Simulation summary

MACE-MPA-0 (machine-learned potential) predicts that In2Hf2O7 (C2/m, no. 12) has a volume of 15.6 Å³ per atom.
r2SCAN meta-GGA gives Y3CuZn2 (P4/mmm) a volume of 22.0 Å³ per atom.
r2SCAN meta-GGA gives LaCrCl5F (I4mm, no. 107) a volume of 30.3 Å³ per atom.
When Cu3SbSe4 (I-42m) is measured, the volume is 22.59 Å³/atom (diffraction). PET-OMat-S (machine-learned potential) gives Cu3SbSe4 (Pmm2, no. 25) a volume of 23.4 Å³ per atom.
As measured, Ag2HgS2 (P21/c) has a volume of 20.34 Å³/atom (diffraction). PET-MAD-S 1.6+D3(BJ) (machine-learned potential) predicts that imiterite (Ag2HgS2) (P21/c) has a volume of 20.2 Å³ per atom.
r2SCAN meta-GGA gives HgSbAs (P3m1, no. 156) a volume of 27.4 Å³ per atom.
DFT (PBEsol) gives Nb3N (Pnma, no. 62) a volume of 14.8 Å³ per atom.
r2SCAN+rVV10 gives Ca3RuFe2O9 (P-3m1, no. 164) a volume of 11.0 Å³ per atom.
DFT (PBEsol) predicts that ScCu2Ga3 (P6/mmm, no. 191) has a volume of 15.1 Å³ per atom.
DFT (PBEsol) gives ordered AlAs0.8Sb0.2 (Imm2, no. 44) a volume of 24.1 Å³ per atom.
r2SCAN meta-GGA predicts that SnPbSi6C4Ge4 (Amm2, no. 38) has a volume of 16.8 Å³ per atom.
HSE06 hybrid DFT predicts that ordered PbS0.4Se0.6 (Immm, no. 71) has a volume of 28.3 Å³ per atom.
GAM predicts that CaCu3SiGe3O12 (R-3) has a volume of 9.7 Å³ per atom.
In the lab, AgF2 (Pbca) shows a volume of 13.59 Å³/atom (diffraction). DFT (PBEsol) gives AgF2 (Pbcn, no. 60) a volume of 14.1 Å³ per atom.
PET-OMat-S (machine-learned potential) predicts that KNa2NiO2 (I4/mmm, no. 139) has a volume of 17.0 Å³ per atom.
PET-MAD-S 1.6 (machine-learned potential) predicts that HgCd3S2Se2 (Cm, no. 8) has a volume of 27.3 Å³ per atom.